Calculated properties

Formula  Space group  Case  Theory  Cell volume per atom [Å³/atom]  measured
beta-P4S5  -  +1.5% [001] uniaxial strain  r2SCAN+D3(BJ)  22.9  unstrained P4S5 (P21/m): volume 23.20 Å³/atom (diffraction)
CoIrNi2Si8  R-3m  +1% uniaxial strain along [0001]  PET-OMAD-S (machine-learned potential)  13.5  -